DFT results

## CoIr5LiU [P4/mmm]
PBE results
ΔEf: -0.32 eV atom⁻¹

## ordered Cs0.8K0.2F [R-3m]
HSE06 results
volume: 26.1 Å³/atom

## Mn2PV [Fm-3m]
r2SCAN results
theoretical Eg: 0.00 eV

## F7Li4Ti [Imm2]
r2SCAN+U results
theoretical minimum direct energy gap: 2.01 eV

## NiIrO3 [P-1]
r2SCAN results
ρ_calc: 9.61 g/cm3
signed distance to the hull of all other phases (positive above): 119 meV/atom
crystal binding energy relative to isolated atoms: 4.98 eV atom⁻¹

## CoH5NaSc [P4/nmm]
r2SCAN results
net magnetization: 0.00 μB per atom

## ordered Sr0.5Ca0.5F2 [P4/nmm]
r2SCAN results
net magnetization: 0.00 μB per atom

## Br3Mo [C2/m]
rev-vdW-DF2 results
ρ_calc: 5.27 g/cm3
signed distance to the hull of all other phases (positive above): 30 meV/atom
experiment: Br3Mo (phase not stated): density = 4.89 g/cm³

## TaNiB [Pnma]
PBEsol, at 300 K with vibrations results
atomic volume at 300 K with phonon contributions (PBEsol): 10.82 Å³/atom

## Ba3Fe2MnO9 [P63mc]
HSE06 results
site magnetic moment (max.): 3.90 Bohr magnetons
saturation magnetisation μ_0M_s: 0.31 T

## Cu2F10Mn3 [P-1]
r2SCAN+U results
net magnetization: 0.87 μB per atom

## RbCr2F6 [F222]
r2SCAN+U results
volume: 17.6 Å³/atom

## Al2ClFO2 [P-1]
r2SCAN+rVV10 results
net magnetization: 0.00 μB per atom

## Ca2Li4RbSb3 [R-3m]
r2SCAN results
shear modulus μ: 19.2 GPa
E: 46 GPa

## NbO5P [C2]
r2SCAN+rVV10 results
theoretical Eg: 3.54 eV

## Sr2MgMoO6 [I4/m]
DD-r2SCANH with spin-orbit coupling results
DD-r²SCANH direct–fundamental gap difference Eg,dir − Eg: 0.02 eV

## CaCl6Cs2Eu [Fm-3m]
r2SCAN+rVV10 results
ρ_calc: 3.40 g/cm3
signed distance to the hull of all other phases (positive above): 8 meV/atom
crystal binding energy relative to isolated atoms: 4.06 eV atom⁻¹

## CaS4SnSr2 [P2/m]
r2SCAN+rVV10 results
ρ_calc: 3.75 g/cm3
signed distance to the hull of all other phases (positive above): 57 meV/atom
crystal binding energy relative to isolated atoms: 4.68 eV atom⁻¹

## beta-Cl3Tc
r2SCAN+rVV10 results
volume: 21.3 Å³/atom
experiment: volume = 21.35 Å³/atom (100 K, diffraction)

## NaLa2TaO6 [P21/c]
r2SCAN+rVV10 results
ΔEf: -3.40 eV atom⁻¹

## AgCdO2 [C2/m]
r2SCAN results
ΔEf: -0.70 eV atom⁻¹

## famatinite-type AsCu3Se4
r2SCAN+rVV10 results
volume: 21.1 Å³/atom

## F8Li2V3 [R-3m]
r2SCAN+rVV10 results
volume: 11.6 Å³/atom

## FeLiO4Ti [P212121]
r2SCAN+U results
ρ_calc: 3.99 g/cm3
signed distance to the hull of all other phases (positive above): 22 meV/atom

## AgS2Se [P2/c]
PBE results
ΔEf: 0.09 eV atom⁻¹

## Al2Ni3U [P6/mmm]
r2SCAN results
site magnetic moment (max.): 2.33 Bohr magnetons
saturation magnetisation μ_0M_s: 0.00 T
magnitude of the spin polarisation of the Fermi-level density of states: 0.0 %
ferromagnetic stabilization energy relative to the lowest competing magnetic order: -20 meV per magnetic atom

## F7KTi2 [P2/m]
r2SCAN+U results
ΔEf: -3.60 eV atom⁻¹

## CuSe4TaZn [I222]
vdW-DF-cx results
exfoliation energy per unit area: 18.5 meV/Å²

## CrO(OH) [R3m]
PBE+U results
volume: 9.0 Å³/atom
experiment: volume = 8.67 Å³/atom (diffraction)

## CrK2O4 [P-3m1]
r2SCAN results
ΔEf: -2.12 eV atom⁻¹
experiment: CrK2O4 (Pnma): formation enthalpy = -1403.7 kJ/mol (298 K)

## double perovskite MnO6ReSr2
r2SCAN+rVV10 results
ΔEf: -2.56 eV atom⁻¹

## B2Mo2Os [P4/mbm]
PBE results
shear modulus μ: 127 GPa
E: 338 GPa